Ti5Nb2C3N4 in R3m (at 8 GPa) was studied in PBE, where its volumetric change equals -2.737 %.

NaInW2O8 (sodium indium tungstate) in P2 was studied in PBEsol, where its ρ equals 7.193 g/cm³, its mean distance to the closest neighbouring atom equals 1.906 Å, its unit-cell edge length a equals 4.951 Å, its unit-cell parameter b equals 5.844 Å, its cell parameter along the c axis equals 5.056 Å and its angle between the a and c axes of the conventional cell equals 91.20 °. In the lab, NaInW2O8 (P2/c) shows a density of 7.01 g/cm³ (single crystal).

Within LDA, chalcopyrite copper indium diselenide (at 1 GPa) (remark: without LO-TO splitting) is found to have a highest Γ-point phonon frequency of 226 1/cm. In experiments on CuInSe2 (I-42d) at ambient pressure, the highest zone-centre phonon is 212 cm⁻¹ (unpolarised far-infrared reflectivity).

intermetallic WRu in P4/mmm was studied in r2SCAN, where its volume per atom equals 15 Å³/atom.

Within r2SCAN, ordered Ga0.5Al0.5N in P3m1 (+1.5% biaxial strain in the (11-20) plane, other dimensions held) is found to have a m_h* (harmonic average over directions) of 0.651 m0, an energy relative to the unstrained structure of 7.185 meV atom⁻¹ and an average in-plane stress (tensile positive) of 6.930 GPa.

intermetallic EuGaAl3 in I-4m2 (-2% biaxial strain in the (001) plane) was studied in PBEsol, where its volume per atom equals 20 Å³/atom.

FeTlGeO4 in P213 was studied in PBE+U, where its formation energy equals -1.7 eV atom⁻¹.

Within PBEsol, LaCoInGa in Cmmm is found to have a ρ of 7.596 g/cm³, a mean distance to the closest neighbouring atom of 2.628 Å, a unit-cell edge length a of 4.277 Å, a unit-cell parameter b of 18.08 Å, a cell parameter along the c axis of 4.324 Å and a mean distance between the cobalt site and the 6 closest atoms of 2.590 Å.

Within PBEsol, the hafnium vanadium oxide HfVO4 in P21/c (+1.6% uniaxial strain along [010], other dimensions held) (remark: doubtful: the average over energy may be far from the value at the Fermi level itself, and can even change the other way) is found to have a spin polarization near the Fermi level of 96.13 %.

Within PBE+D3(BJ), AlBNAs in P-6m2 is found to have a formation energy of -0.1 eV atom⁻¹.

ordered Zr0.75Ti0.25N in P4/mmm (+1.5% biaxial strain in the (001) plane) was studied in LDA, where its volume per atom equals 11 Å³/atom.

NaYAsBr in R3m (-2% biaxial strain in the (0001) plane) was studied in PBE, where its energy relative to the unstrained structure equals 5.665 meV atom⁻¹ and its average in-plane stress (tensile positive) equals -1.674 GPa.

rock-salt indium nitride in Fm-3m (+0.75% uniaxial strain along [001]) was studied in LDA, where its lowest zone-centre optic mode frequency (negative when imaginary) equals 246.7 1/cm.

tetragonal BTO was studied in r2SCAN, where its calculated min. direct gap equals 2.765 eV. As measured, it has a smallest direct gap of 3.13 eV (tetragonal, single crystal, 298 K, from k^2 extrapolation, optical absorption edge).

the barium yttrium manganese oxide Ba2YMn3O7 in Pmmm was studied in PBE+U, where its volume per atom equals 15 Å³/atom.

TiRu in Pm-3m (on the lattice of TiFe) was studied in PBE, where its electronic density of states near the Fermi level (within about 0.2 eV) equals 0.263 states/eV per atom and its mean Fermi speed equals 7.618 10⁵ m/s.